First-principles data

With DD-r2SCANH with spin-orbit coupling, we obtain for K5SbS4Cl2 [Amm2] a calculated band-gap energy of 5.0 eV.
Calculations on ScNaRb2I6 [Fm-3m] with an optimally tuned hybrid with spin-orbit coupling yield a calculated band-gap energy of 4.8 eV.
With hybrid DFT (HSE06), we obtain for OsSeS [Pmn21] a calculated band-gap energy of 0.9 eV.
Calculations on Hg2I2ClF [Cm] with rev-vdW-DF2 yield a calculated band-gap energy of 1.9 eV.
Calculations on Bi2YLi3S6 [P-3m1] with G0W0 with spin-orbit coupling yield a calculated band-gap energy of 1.7 eV.
Calculations on AlIr2Li5Si2 [R3m] with DFT (r2SCAN) yield a calculated band-gap energy of 0.0 eV.
With hybrid DFT (HSE06), we obtain for CuAsP [P21/c] a calculated band-gap energy of 1.3 eV.
With DFT (r2SCAN), we obtain for L12 Al3Ho (remark: 4f levels left out) a calculated band-gap energy of 0.0 eV.
With HSE06+D3, we obtain for AgHg3Te3I [Cm] a calculated band-gap energy of 0.5 eV.
Calculations on AgScS2 [P-3m1] with hybrid DFT (HSE06) yield a calculated band-gap energy of 1.9 eV.
In experiments on GaPO4 (P3121), the band gap is 7.1 eV. With G0W0 with spin-orbit coupling, we obtain for GaPO4 [I-4] a calculated band-gap energy of 8.6 eV.
With DFT (r2SCAN), we obtain for CrTlSe2 [R3m] a calculated band-gap energy of 0.0 eV.
With hybrid DFT (HSE06), we obtain for Cd3CaO4 [Pm-3m] a calculated band-gap energy of 1.3 eV.
Calculations on WY2O6 [P2/c] with hybrid DFT (HSE06) yield a calculated band-gap energy of 4.9 eV.
With hybrid DFT (HSE06), we obtain for BiNaCs2Br6 [P-3m1] a calculated band-gap energy of 3.8 eV.
With r2SCAN+rVV10, we obtain for RbGeI3 [Cc] a calculated band-gap energy of 2.2 eV.